Crystal & Space group & Case & Functional & Remark & Highest phonon wavenumber at q = 0 (without LO–TO splitting) [cm⁻¹] & experiment \\
\hline
AlInNSb & No. 25 & - & DFT (PBEsol) & without LO-TO splitting & 728 & - \\
HfZrTi2O8 & Cmm2 & - & DFT (PBE) & without LO-TO splitting & 769 & - \\
InSc₂YN₄ & No. 139 & under uniaxial strain of +2.25% in the [100] direction & optB88-vdW & without LO-TO splitting & 547 & - \\
ordered W₀.₅Mo₀.₅SSe & No. 187 & - & GFN1-xTB (tight binding) & doubtful: it relaxed to a cell whose proportions differ from the given one's by over 8%; without LO-TO splitting & 398 & - \\
rock-salt barium sulfide & No. 225 & under uniaxial strain of +2% in the [110] direction & PET-OMAD-S (machine-learned potential) & without LO-TO splitting & 147 & unstrained BaS (Fm-3m): highest zone-centre phonon 150 cm⁻¹ (infrared reflection TO mode) \\
ordered In₀.₅Ga₀.₅Te & No. 140 & ε = +2.4% along [001], all other strain components zero & PET-OMAD-S (machine-learned potential) & without LO-TO splitting & 206 & - \\
rutile hafnium oxide & No. 136 & - & DFT (LDA) & without LO-TO splitting & 817 & HfO2 (monoclinic, P21/c): highest zone-centre phonon 774 cm⁻¹ (highest Raman-active mode, Raman spectroscopy) \\
Nb₂ZrBa₃O₉ & No. 164 & - & MACE-MPA-0 (machine-learned potential) & without LO-TO splitting & 563 & - \\
ordered Sn₀.₅Ge₀.₅Si₂N₄ & No. 6 & - & MACE-MPA-0 (machine-learned potential) & without LO-TO splitting & 971 & - \\
Al5In3P2Bi2Sb4 & Cm & - & PET-OMat-S (machine-learned potential) & without LO-TO splitting & 334 & - \\
NaAlHf2O6 & P4/mmm & - & MACE-MPA-0 (machine-learned potential) & without LO-TO splitting & 813 & - \\
HfSe2 & - & sheet & DFT (r2SCAN) & without LO-TO splitting & 230 & - \\
HgSe₂ & No. 205 & - & DFT (PBE) & without LO-TO splitting & 252 & - \\
ordered Si₀.₁₂₅Ge₀.₈₇₅ & No. 38 & ε = +2% along [010], all other strain components zero & GFN1-xTB (tight binding) & without LO-TO splitting & 302 & - \\
SnSiO4 & F-43m & - & MACE-MPA-0 (machine-learned potential) & without LO-TO splitting & 1032 & - \\
ordered In₀.₂₅Ga₀.₇₅Sb & No. 156 & - & DFT (PBE) & without LO-TO splitting & 230 & - \\
Pd₈CoFe₃ & No. 10 & - & PET-OMat-S (machine-learned potential) & without LO-TO splitting & 219 & - \\
ordered Sc₀.₅In₀.₅N & No. 12 & - & DFT (PBEsol) & without LO-TO splitting & 583 & - \\
hcp Mg & P63/mmc & at 4 GPa & SCAN & without LO-TO splitting & 292 & Mg (hcp, P63/mmc) at ambient pressure: highest zone-centre phonon 7.23 THz (290 K, Γ3+ mode, from force-constant fit to measured phonon data) \\
1T-HfS2 & P-3m1 & - & DFT (LDA) & without LO-TO splitting & 334 & highest zone-centre phonon 337.4 cm⁻¹ (1T, single crystal, 300 K, Raman scattering) \\
In₂Ca₃ & No. 127 & lattice fixed to that of Ca₃Hg₂ & SevenNet-l3i5 (machine-learned potential) & without LO-TO splitting & 157 & - \\
PbAs₂S₂Te₂ & No. 166 & - & r2SCAN+rVV10 & without LO-TO splitting & 255 & - \\
Sc4C2TeSe & R3m & - & PET-OMAD-S (machine-learned potential) & without LO-TO splitting & 672 & - \\
Na3Y3Se5S & Cm & at 4 GPa & DFT (r2SCAN) & without LO-TO splitting & 260 & - \\
defect chalcopyrite CdGa2S4 & I-4 & - & DFT (PBE) & without LO-TO splitting & 341 & highest zone-centre phonon 367 cm⁻¹ (infrared reflectivity) \\
WMoO6 & Pmm2 & - & PET-OMat-S (machine-learned potential) & without LO-TO splitting & 916 & - \\
rhenium & No. 194 & under uniaxial strain of +1% in the [0001] direction & DFT (PBEsol) & without LO-TO splitting & 174 & - \\
Pb₂Ga₃S₂ & No. 166 & - & DFT (LDA) & without LO-TO splitting & 207 & - \\
ordered KTa₀.₅Nb₀.₅O₃ & No. 123 & under uniaxial strain of +4.5% in the [100] direction & DFT (PBEsol) & without LO-TO splitting & 850 & - \\
Nb₂S₅ & No. 59 & - & DFT (r2SCAN) & without LO-TO splitting & 564 & - \\
VCrAs₂ & No. 164 & - & PET-OMat-S (machine-learned potential) & without LO-TO splitting & 280 & - \\
zinc-blende GaAs & F-43m & +2% biaxial strain in the (001) plane & DFT (PBE) & without LO-TO splitting & 249 & unstrained GaAs (F-43m): highest zone-centre phonon 267.5 cm⁻¹ (zone-centre TO phonon) \\